First-principles data

In₂CuCa in No. 63, (010) face, 5.3 Å slab by BLYP (remark: doubtful: it includes the strain energy of another functional's geometry) → E_surf 0.39 J m⁻²
InAgTe₂ in No. 115, Ga-on-In substitution (Ga_In), on 1 of 8 sublattice sites by N12-SX → calculated largest gap near EF 0.656 eV, calculated highest occupied to lowest unoccupied eigenvalue gap 0.656 eV; vs lab value: undoped InAgTe2 (I-42d): band gap 0.96 eV
Mo₂ZrB₄ in No. 71 by r²SCAN+D3(BJ)-ATM → near-Fermi-level density of states (DOS, window half-width ≈ 0.2 eV) 0.341 states/eV per atom
Mg₈SiSn₃ in No. 221, (111) face, 7.7 Å slab by HSE06 hybrid DFT → calculated Eg 0.85 eV
HgCa₂Br₆ in No. 12 by r²SCAN+D3(BJ) → volume 31.4 Å³ per atom
NiCo₃Ti₂ in No. 166 by rev-vdW-DF2 (remark: doubtful: the cells may be in different spin or electronic states, so their differences needn't come from the stated change) → near-Fermi-level density of states (DOS, window half-width ≈ 0.4 eV) 1.418 states/eV per atom
IrLaCaSr₂ in No. 123, neutral vacancy on the Sr sublattice (V_Sr), 30 atoms/cell by HSE06 hybrid DFT → near-Fermi-level density of states (DOS, window half-width ≈ 0.4 eV) 0.711 states/eV per atom
Pt₂SSe₃, Sb-on-Se substitution (Sb_Se) (site 5 of 6) in a sheet, with 16.7% antimony by DFT (PBEsol) (remark: doubtful) → WF 5.65 eV
Ti6CoCu in I4/mmm, (100) surface, 4.2 Å film by HSE06 hybrid DFT (remark: doubtful: it includes the strain energy of another functional's geometry) → E_surf 1.80 J m⁻²
Y8GaSb3Te4 in R-3m, Sn substituting for Sb, 1 in 6 by r2SCAN meta-GGA → cell parameter a 8.725 angstrom, unit-cell parameter c 21.47 angstrom, average distance from the dopant site to its 6 nearest neighbors 3.022 angstrom, relative change in volume per atom 0.279 %
Ge3Si3C2 in Pmm2, neutral Si vacancy (site 1 of 3), 32-atom cell by r2SCAN meta-GGA → near-Fermi-level density of states (DOS, window half-width ≈ 0.4 eV) 0.110 states/eV per atom
TiS in No. 109, Bi-on-Ti substitution (Bi_Ti), on 1 of 18 sublattice sites by r2SCAN meta-GGA → cell parameter a 3.276 angstrom, unit-cell parameter c 11.46 angstrom, average distance from the dopant site to its 6 nearest neighbors 2.712 angstrom, relative change in volume per atom 3.949 %
Pt₂IrRuLa₈ in No. 10, neutral Ir on the Pt site (Ir_Pt), 24 atoms/cell by r2SCAN meta-GGA → average outward displacement of the defect's nearest neighbors -0.066 angstrom, max. displacement of host atoms 0.122 angstrom
CdZnO2 in P3m1, In substituting for Cd (site 2 of 3), 16.7% In by DFT (PBEsol) → calculated highest occupied to lowest unoccupied eigenvalue gap 0.000 eV
MoV in No. 227, (110) face, 10.8 Å slab by r2SCAN meta-GGA → near-Fermi-level density of states (DOS, window half-width ≈ 0.2 eV) 0.935 states/eV per atom
NiMnYGe₂ in No. 119, (100) face, 6.0 Å slab by HSE06 hybrid DFT → calculated Eg 0.00 eV
Al5PAsSb3 in Imm2, (100) surface, 8.4 Å film by SG4 → calculated minimum vertical band gap 0.751 eV
TlF in Pbcm, sheet, 2 layers by HSE06@PBE → valence band maximum below the vacuum level 6.40 eV
PdPt in No. 187, neutral Pd on the Pt site (Pd_Pt), 36 atoms/cell by optPBE-vdW → near-Fermi-level density of states (DOS, window half-width ≈ 0.4 eV) 1.743 states/eV per atom
Ru3Co in P63/mmc by r2SCAN meta-GGA → near-Fermi-level density of states (DOS, window half-width ≈ 0.2 eV) 0.899 states/eV per atom
SnCo₂Ge in No. 14, (001) face, 13.4 Å slab by HSE06 hybrid DFT (remark: doubtful: it includes the strain energy of another functional's geometry) → E_surf 2.25 J m⁻²
PtAu5 in Cmmm by HSE06 hybrid DFT → near-Fermi-level density of states (DOS, window half-width ≈ 0.2 eV) 0.237 states/eV per atom
Rb2ZrBr6 in Fm-3m by r²SCAN+rVV10 → enthalpy of formation -2.07 eV atom⁻¹
MoNbS₂Se₂ in No. 44 by DFT-LDA → near-Fermi-level density of states (DOS, window half-width ≈ 0.4 eV) 0.382 states/eV per atom
cubic Rb3Bi in Fm-3m, (110) surface, 12.6 Å film by r2SCAN meta-GGA → calculated Eg 0.31 eV
KScSeTe in R3m, neutral Se vacancy, 28-atom cell, from the pure elements by DFT-LDA (remark: doubtful: it includes the strain energy of another functional's geometry) → energy of formation 4.55 eV
SnCu₅ in No. 65, (100) face, 3.8 Å slab by r2SCAN meta-GGA → WF 4.31 eV
AuMg₃ in No. 185, In-on-Au substitution (In_Au), on 1 of 6 sublattice sites by r2SCAN meta-GGA → ΔE_sub 1.33 eV
IrO₂ in No. 136, Ga-on-Ir substitution (Ga_Ir), on 1 of 8 sublattice sites by r2SCAN meta-GGA → cell parameter a 4.506 angstrom, unit-cell parameter c 3.155 angstrom, average distance from the dopant site to its 6 nearest neighbors 1.973 angstrom, relative change in volume per atom -0.816 %
MoZrTi₂Se₈ in No. 12 by rVV10 → lowest ω_opt(Γ) (< 0 if imaginary) 51.74 cm-1
Cd6Zn3HgSe2Te8 in Pm by GW (G0W0@PBEsol) → calculated Eg 0.97 eV
CaHfN2 in R-3m by r2SCAN meta-GGA → volume 13.0 Å³ per atom